Computed values

[r2SCAN+U] orthorhombic calcium vanadium oxide Ca₂VO₃ (#71): highest phonon frequency = 566 cm-1, highest longitudinal phonon frequency at gamma = 566 cm-1, mean phonon frequency = 315 cm-1, Debye temperature of the mean phonon frequency = 603 K, widest phonon gap = 0 cm-1, zero point energy = 58.5 meV/atom
[r2SCAN+rVV10] La3HfSb5 (P63/mcm): highest phonon frequency = 172 cm-1, mean phonon frequency = 107 cm-1, Debye temperature of the mean phonon frequency = 206 K, widest phonon gap = 0 cm-1, zero point energy = 20.0 meV/atom, isochoric specific heat at 298 K = 0.182 J/(g K) [experiment: Debye temperature = 232 K (calorimetric, relaxation calorimetry)]
[r2SCAN+rVV10] monoclinic antimony sulfide (#14): highest phonon frequency = 350 cm-1, mean phonon frequency = 177 cm-1, Debye temperature of the mean phonon frequency = 340 K, widest phonon gap = 60 cm-1, zero point energy = 32.9 meV/atom, isochoric specific heat at 298 K = 0.340 J/(g K) [experiment: Sb2S3 (orthorhombic, Pnma): Debye temperature = 310 K]
[r2SCAN meta-GGA] delafossite LuAgO₂ (#166): highest phonon frequency = 661 cm-1, highest longitudinal phonon frequency at gamma = 639 cm-1, mean phonon frequency = 273 cm-1, Debye temperature of the mean phonon frequency = 523 K, widest phonon gap = 67 cm-1, zero point energy = 50.7 meV/atom
[r2SCAN meta-GGA] tetragonal copper magnesium oxide Cu₂MgO₄ (#88): highest phonon frequency = 708 cm-1, highest longitudinal phonon frequency at gamma = 708 cm-1, mean phonon frequency = 385 cm-1, Debye temperature of the mean phonon frequency = 739 K, widest phonon gap = 34 cm-1, zero point energy = 71.7 meV/atom
[r2SCAN meta-GGA] L12 TaRh₃ (#221): highest phonon frequency = 268 cm-1, mean phonon frequency = 166 cm-1, Debye temperature of the mean phonon frequency = 318 K, widest phonon gap = 0 cm-1, zero point energy = 30.9 meV/atom, isochoric specific heat at 298 K = 0.193 J/(g K)
[r2SCAN+U] trigonal nickel titanium oxide Ni₁₅Ti₄O₂₄ (#164): highest phonon frequency = 793 cm-1, mean phonon frequency = 366 cm-1, Debye temperature of the mean phonon frequency = 702 K, widest phonon gap = 12 cm-1, zero point energy = 68.1 meV/atom, isochoric specific heat at 298 K = 0.562 J/(g K)
[r2SCAN meta-GGA] D024 TiPt₃: highest phonon frequency = 253 cm-1, mean phonon frequency = 139 cm-1, Debye temperature of the mean phonon frequency = 267 K, widest phonon gap = 0 cm-1, zero point energy = 25.8 meV/atom, isochoric specific heat at 298 K = 0.151 J/(g K)
[r2SCAN meta-GGA] monoclinic KH₃PO₃F (#14): highest phonon frequency = 2926 cm-1, highest longitudinal phonon frequency at gamma = 2926 cm-1, mean phonon frequency = 751 cm-1, Debye temperature of the mean phonon frequency = 1440 K, widest phonon gap = 774 cm-1, zero point energy = 139.6 meV/atom
[r2SCAN meta-GGA] monoclinic vanadium antimonide V₃Sb₂ (#12): highest phonon frequency = 279 cm-1, mean phonon frequency = 177 cm-1, Debye temperature of the mean phonon frequency = 340 K, widest phonon gap = 0 cm-1, zero point energy = 33.0 meV/atom, isochoric specific heat at 298 K = 0.294 J/(g K) [experiment: V3Sb2 (Fe3Sn2-type, rhombohedral, R-3m): Debye temperature = 237 K (powder, calorimetric, specific heat)]
[r2SCAN meta-GGA] monoclinic gold indium gallium oxide Au₂InGaO₆ (#15): highest phonon frequency = 768 cm-1, highest longitudinal phonon frequency at gamma = 760 cm-1, mean phonon frequency = 348 cm-1, Debye temperature of the mean phonon frequency = 668 K, widest phonon gap = 7 cm-1, zero point energy = 64.8 meV/atom
[r2SCAN meta-GGA] tetragonal La₂Mn₂O₃Se₂ (#139): highest phonon frequency = 531 cm-1, highest longitudinal phonon frequency at gamma = 521 cm-1, mean phonon frequency = 210 cm-1, Debye temperature of the mean phonon frequency = 402 K, widest phonon gap = 0 cm-1, zero point energy = 39.0 meV/atom
[r2SCAN meta-GGA] melilite-type Sr₂ZnGe₂O₇: highest phonon frequency = 863 cm-1, highest longitudinal phonon frequency at gamma = 863 cm-1, mean phonon frequency = 343 cm-1, Debye temperature of the mean phonon frequency = 658 K, widest phonon gap = 151 cm-1, zero point energy = 63.8 meV/atom
[r2SCAN meta-GGA] antiperovskite tetrairon nitride: highest phonon frequency = 708 cm-1, mean phonon frequency = 281 cm-1, Debye temperature of the mean phonon frequency = 539 K, widest phonon gap = 180 cm-1, zero point energy = 52.3 meV/atom, isochoric specific heat at 298 K = 0.438 J/(g K)
[r2SCAN meta-GGA] rhombohedral titanium ruthenium antimonide Ti₂Ru₃Sb₂ (#160): highest phonon frequency = 311 cm-1, highest longitudinal phonon frequency at gamma = 308 cm-1, mean phonon frequency = 192 cm-1, Debye temperature of the mean phonon frequency = 369 K, widest phonon gap = 0 cm-1, zero point energy = 35.8 meV/atom
[r2SCAN+U] 6H-A phase of Ba₃NiSb₂O₉: highest phonon frequency = 761 cm-1, mean phonon frequency = 301 cm-1, Debye temperature of the mean phonon frequency = 578 K, widest phonon gap = 31 cm-1, zero point energy = 56.1 meV/atom, isochoric specific heat at 298 K = 0.354 J/(g K)
[r2SCAN meta-GGA] Sr2CrPaS6 (P21/c): highest phonon frequency = 394 cm-1, mean phonon frequency = 186 cm-1, Debye temperature of the mean phonon frequency = 357 K, widest phonon gap = 38 cm-1, zero point energy = 34.6 meV/atom, isochoric specific heat at 298 K = 0.354 J/(g K)
[r2SCAN meta-GGA] BaRhIn2 (Cmcm): highest phonon frequency = 163 cm-1, mean phonon frequency = 99 cm-1, Debye temperature of the mean phonon frequency = 190 K, widest phonon gap = 0 cm-1, zero point energy = 18.4 meV/atom, isochoric specific heat at 298 K = 0.208 J/(g K)
[r2SCAN meta-GGA] monoclinic nickel hafnium sulfide NiHf₂S₄ (#8) (remark: may be too low, without LO-TO splitting): highest phonon frequency = 414 cm-1
[r2SCAN meta-GGA] AlB2-type BaGa₂: highest phonon frequency = 203 cm-1, mean phonon frequency = 108 cm-1, Debye temperature of the mean phonon frequency = 208 K, widest phonon gap = 0 cm-1, zero point energy = 20.2 meV/atom, isochoric specific heat at 298 K = 0.263 J/(g K)
[r2SCAN meta-GGA] cubic tantalum ruthenium arsenide TaRuAs (#216): highest phonon frequency = 305 cm-1, highest longitudinal phonon frequency at gamma = 305 cm-1, mean phonon frequency = 184 cm-1, Debye temperature of the mean phonon frequency = 353 K, widest phonon gap = 0 cm-1, zero point energy = 34.2 meV/atom
[r2SCAN meta-GGA] monoclinic RbK(NO₃)₂ (#15): highest phonon frequency = 1460 cm-1, highest longitudinal phonon frequency at gamma = 1460 cm-1, mean phonon frequency = 474 cm-1, Debye temperature of the mean phonon frequency = 910 K, widest phonon gap = 526 cm-1, zero point energy = 88.2 meV/atom
[r2SCAN meta-GGA] PdSeO4 (C2/c): highest phonon frequency = 864 cm-1, highest longitudinal phonon frequency at gamma = 858 cm-1, mean phonon frequency = 390 cm-1, Debye temperature of the mean phonon frequency = 747 K, widest phonon gap = 164 cm-1, zero point energy = 72.5 meV/atom
[r2SCAN+U+rVV10] rhombohedral cesium bismuth manganese chloride Cs₄Bi₂MnCl₁₂ (#166): highest phonon frequency = 297 cm-1, mean phonon frequency = 113 cm-1, Debye temperature of the mean phonon frequency = 217 K, widest phonon gap = 19 cm-1, zero point energy = 21.0 meV/atom, isochoric specific heat at 298 K = 0.320 J/(g K)
[r2SCAN meta-GGA] SrGaAsO (P63mc): highest phonon frequency = 645 cm-1, mean phonon frequency = 218 cm-1, Debye temperature of the mean phonon frequency = 417 K, widest phonon gap = 164 cm-1, zero point energy = 40.5 meV/atom, isochoric specific heat at 298 K = 0.359 J/(g K)
[r2SCAN+rVV10] triclinic platinum vanadium sulfide Pt₂VS₆ (#2) (remark: may be too low, without LO-TO splitting): highest phonon frequency = 409 cm-1
[r2SCAN+rVV10] gamma-InSe (R3m): highest phonon frequency = 228 cm-1, mean phonon frequency = 131 cm-1, Debye temperature of the mean phonon frequency = 250 K, widest phonon gap = 40 cm-1, zero point energy = 24.3 meV/atom, isochoric specific heat at 298 K = 0.247 J/(g K) [experiment: InSe (hexagonal): Debye temperature = 190 K]
[r2SCAN meta-GGA] rhombohedral strontium samarium rhodium oxide Sr₃SmRhO₆ (#167): highest phonon frequency = 585 cm-1, highest longitudinal phonon frequency at gamma = 585 cm-1, mean phonon frequency = 283 cm-1, Debye temperature of the mean phonon frequency = 543 K, widest phonon gap = 19 cm-1, zero point energy = 52.6 meV/atom
[r2SCAN meta-GGA] rhombohedral silver magnesium oxide Ag₄MgO₆ (#166) (remark: has imaginary modes; may be too low, without LO-TO splitting): highest phonon frequency = 584 cm-1
[r2SCAN+U] Sr2NiTeO6 (I4/m): highest phonon frequency = 762 cm-1, mean phonon frequency = 322 cm-1, Debye temperature of the mean phonon frequency = 618 K, widest phonon gap = 116 cm-1, zero point energy = 59.9 meV/atom, isochoric specific heat at 298 K = 0.434 J/(g K)
[r2SCAN+rVV10] triclinic C₁₄H₁₄Cu₂I₂N₄ (#2): highest phonon frequency = 3173 cm-1, mean phonon frequency = 1075 cm-1, Debye temperature of the mean phonon frequency = 2061 K, widest phonon gap = 1355 cm-1, zero point energy = 199.8 meV/atom, isochoric specific heat at 298 K = 0.575 J/(g K)
[r2SCAN+U] monoclinic manganese aluminum fluoride MnAlF₅ (#15): highest phonon frequency = 786 cm-1, highest longitudinal phonon frequency at gamma = 786 cm-1, mean phonon frequency = 319 cm-1, Debye temperature of the mean phonon frequency = 612 K, widest phonon gap = 0 cm-1, zero point energy = 59.3 meV/atom